DFT results

## IrInSn [F-43m, cubic]
DFT-r2SCAN results
volume: 21.3 Å³ per atom

## LaPd<sub>6</sub>B [R-3m, rhombohedral]
DFT-r2SCAN results
volume: 17.3 Å³ per atom

## ZrTi2In4 [I4/mmm]
DFT-r2SCAN results
volume: 20.8 Å³ per atom

## Ti<sub>2</sub>Ru<sub>5</sub>GeB<sub>2</sub> [P4/mbm, tetragonal]
DFT-r2SCAN results
volume: 12.4 Å³ per atom

## CrNi<sub>14</sub>As [P4/mmm, tetragonal]
DFT-r2SCAN results
volume: 10.8 Å³ per atom

## Ca<sub>5</sub>Si<sub>2</sub>O<sub>8</sub>(CO<sub>3</sub>) [P2<sub>1</sub>/c, monoclinic]
DFT-r2SCAN results
volume: 12.8 Å³ per atom
expt.: volume = 12.85 Å³/atom (diffraction)

## Pb<sub>5</sub>Bi<sub>2</sub>Te<sub>8</sub> [P-3m1, trigonal]
r2SCAN+rVV10 results
volume: 34.4 Å³ per atom

## Ta<sub>7</sub>Cu<sub>10</sub>Ga<sub>34</sub> [Cmmm, orthorhombic]
DFT-r2SCAN results
volume: 15.9 Å³ per atom

## Na<sub>2</sub>FeTeO<sub>6</sub> [R3, rhombohedral]
r2SCAN+U results
volume: 12.2 Å³ per atom

## Ni<sub>7</sub>CuZn<sub>4</sub> [P-1, triclinic]
DFT-r2SCAN results
volume: 11.3 Å³ per atom

## PbNpBr<sub>6</sub> [C2/m, monoclinic]
r2SCAN+rVV10 results
volume: 35.5 Å³ per atom

## ScTe<sub>3</sub> [Cmcm, orthorhombic]
r2SCAN+rVV10 results
volume: 28.0 Å³ per atom

## Sc<sub>5</sub>RuPd<sub>4</sub> [P4/mmm, tetragonal]
DFT-r2SCAN results
volume: 17.5 Å³ per atom

## Ta<sub>6</sub>O<sub>13</sub>(TeO<sub>3</sub>)<sub>2</sub> [P6<sub>3</sub>/m, hexagonal]
r2SCAN+rVV10 results
volume: 12.8 Å³ per atom

## Tl2HgF8 [C2/m]
DFT-r2SCAN results
volume: 15.6 Å³ per atom

## YZn<sub>13</sub> [Fm-3c, cubic]
DFT-r2SCAN results
volume: 15.3 Å³ per atom

## LaPtZn2Ge [Imm2]
DFT-r2SCAN results
volume: 19.3 Å³ per atom

## Rb6InP3S14 [C2/c]
r2SCAN+rVV10 results
volume: 27.6 Å³ per atom
expt.: volume = 28.03 Å³/atom (293 K, diffraction)

## Be2As2O7 [C2/c]
DFT-r2SCAN results
volume: 10.9 Å³ per atom

## Sr<sub>7</sub>LaFe<sub>8</sub>O<sub>24</sub> [Pm-3m, cubic]
r2SCAN+U results
volume: 11.5 Å³ per atom

## Sc<sub>6</sub>SiTe<sub>3</sub>S<sub>2</sub> [C2/m, monoclinic]
DFT-r2SCAN results
volume: 21.9 Å³ per atom

## Cs<sub>3</sub>Pu<sub>3</sub>SnS<sub>8</sub> [R-3m, rhombohedral]
r2SCAN+rVV10 results
volume: 31.0 Å³ per atom

## K<sub>3</sub>CeU<sub>2</sub>Se<sub>6</sub> [C2/m, monoclinic]
r2SCAN+rVV10 results
volume: 30.6 Å³ per atom

## RuAl<sub>14</sub> [P4<sub>2</sub>/mnm, tetragonal]
DFT-r2SCAN results
volume: 15.7 Å³ per atom

## ZrCu<sub>8</sub>In<sub>3</sub> [R3m, rhombohedral]
DFT-r2SCAN results
volume: 14.6 Å³ per atom

## La2Pd4Ge3Sb [P-4m2]
DFT-r2SCAN results
volume: 20.4 Å³ per atom

## ordered Cs<sub>0.8</sub>Rb<sub>0.2</sub>Br [Immm, orthorhombic]
r2SCAN+rVV10 results
volume: 45.7 Å³ per atom

## MnCuAl<sub>2</sub> [P4/mmm, tetragonal]
DFT-r2SCAN results
volume: 13.3 Å³ per atom

## AgSeS<sub>5</sub> [P-1, triclinic]
r2SCAN+rVV10 results
volume: 25.7 Å³ per atom

## Ti<sub>2</sub>Rh<sub>3</sub>In<sub>2</sub> [R-3m, rhombohedral]
DFT-r2SCAN results
volume: 17.1 Å³ per atom

## V<sub>2</sub>O<sub>3</sub>F<sub>3</sub> [P1, triclinic]
r2SCAN+U results
volume: 12.4 Å³ per atom

## NbRhAs [Pnma, orthorhombic]
DFT-r2SCAN results
volume: 15.4 Å³ per atom